According to r²SCAN+D3(BJ), Be1 Hg4 S3 Te2 (R3m, No. 160) has an average volume per atom of 26.8 Å³ per atom.
At the r²SCAN+D3(BJ) level, As1 Ge1 Se1 (Pnna, No. 52) shows an average volume per atom of 25.7 Å³ per atom. Experimentally, it has a volume of 24.94 Å³/atom (diffraction).
At the r²SCAN level, Bi2 Br1 O4 Y1 (P4/mmm, No. 123) shows an average volume per atom of 17.4 Å³ per atom. In the lab, it shows a volume of 17.10 Å³/atom (diffraction).
According to r²SCAN+rVV10+SOC, Ru2Al3 (I4/mmm) has an average volume per atom of 13.4 Å³ per atom.
According to OFR2, Ag1 As3 (R-3m, No. 166) has an average volume per atom of 19.3 Å³ per atom.
At the HSE06 level, Cd1 Mg4 S1 Se4 (I-4m2, No. 119) shows an average volume per atom of 26.1 Å³ per atom.
According to PBEsol, Bi1 In2 P1 (P3m1, No. 156) has an average volume per atom of 31.2 Å³ per atom.
According to PET-OMat-S (machine-learned potential), Ca1 Cd2 Ga2 N4 (Cm, No. 8) has an average volume per atom of 14.3 Å³ per atom.